Calculated properties

According to PBE, ZrNbCN (space group I4₁md) has a cell volume per atom of 11.9 Å^3/atom.

According to PET-OMat-S (machine-learned potential), ZnInAlO4 (space group R3m) has a cell volume per atom of 11.6 Å^3/atom.

At the MACE-MPA-0 (machine-learned potential) level, TiAlRu2 (space group P4/mmm) shows a cell volume per atom of 14.1 Å^3/atom.

According to LDA, ZnSe (zinc(II) selenide) (space group P6₃/mmc) has a cell volume per atom of 18.3 Å^3/atom. When ZnSe (F-43m) is measured, the volume is 22.55 Å³/atom (diffraction).

According to LDA, InGa2PSb2 (space group I-4m2) has a cell volume per atom of 26.7 Å^3/atom.

According to PW91, InAlN₂ (space group R-3m) has a cell volume per atom of 10.7 Å^3/atom.

According to PBEsol, YNiSb (space group F-43m) (+3% uniaxial strain along [001]) has a cell volume per atom of 20.9 Å^3/atom. Experimentally, unstrained YNiSb (F-43m) has a volume of 20.96 Å³/atom (diffraction).

At the SevenNet-l3i5 (machine-learned potential) level, ZrVC₂ (space group P4/mmm) shows a cell volume per atom of 11.3 Å^3/atom.

According to LDA, Mg₃PbS₄ (space group Pm-3m) has a cell volume per atom of 19.4 Å^3/atom.

At the PBEsol level, Hf₂TiC₂N (space group P3m1) shows a cell volume per atom of 11.3 Å^3/atom.

According to PET-MAD-S 1.6 (machine-learned potential), GaBP₂ (space group P3m1) has a cell volume per atom of 15.7 Å^3/atom.

At the LDA level, Cs4Cl3F (space group Pm-3m) shows a cell volume per atom of 36.3 Å^3/atom.

At the GFN1-xTB (tight binding) level, AlInP2 (space group P-4m2) shows a cell volume per atom of 23.8 Å^3/atom.

At the PET-OMAD-S (machine-learned potential) level, NaInS₂ (space group C2/m) shows a cell volume per atom of 20.8 Å^3/atom. Experimentally, NaInS2 (R-3m) has a volume of 20.76 Å³/atom (diffraction).

According to WC, zincblende boron monophosphide (under uniaxial strain of +0.75% in the [111] direction) has a cell volume per atom of 11.8 Å^3/atom. In the lab, unstrained BP (F-43m) shows a volume of 11.77 Å³/atom (diffraction).

According to PBE, H-phase Ti₂AlC (+3% biaxial strain parallel to (0001)) has a cell volume per atom of 14.7 Å^3/atom.

According to optB88-vdW, calcite-type cadmium(II) carbonate (under uniaxial strain of -0.75% in the [0001] direction) has a cell volume per atom of 11.7 Å^3/atom. Experiment gives unstrained CdCO3 (R-3c) a volume of 11.39 Å³/atom (diffraction).

According to LDA, TiRuNiSi₂ (space group I-4m2) has a cell volume per atom of 13.4 Å^3/atom.

According to LDA, wurtzite zinc telluride (space group P6₃mc) has a cell volume per atom of 27.3 Å^3/atom. Measurements on it find a volume of 27.59 Å³/atom (diffraction).

According to LDA, YCo₂Si₂ (space group I4/mmm) has a cell volume per atom of 13.9 Å^3/atom.

According to revPBE, TiTaCN (space group P3m1) has a cell volume per atom of 10.6 Å^3/atom.

According to LDA, hcp Y (space group P63/mmc) has a cell volume per atom of 29.9 Å^3/atom. Experiment gives Y (P63/mmc) a volume of 33.18 Å³/atom (diffraction).

According to PBE+D3(BJ), sellaite (magnesium difluoride) (under uniaxial strain of +1% in the [001] direction) has a cell volume per atom of 11.1 Å^3/atom. Experimentally, unstrained MgF2 (P42/mnm) has a volume of 10.88 Å³/atom (diffraction).

At the PBEsol level, WC-type NbN (space group P-6m2) shows a cell volume per atom of 10.6 Å^3/atom. Experimentally, it has a volume of 10.44 Å³/atom (diffraction).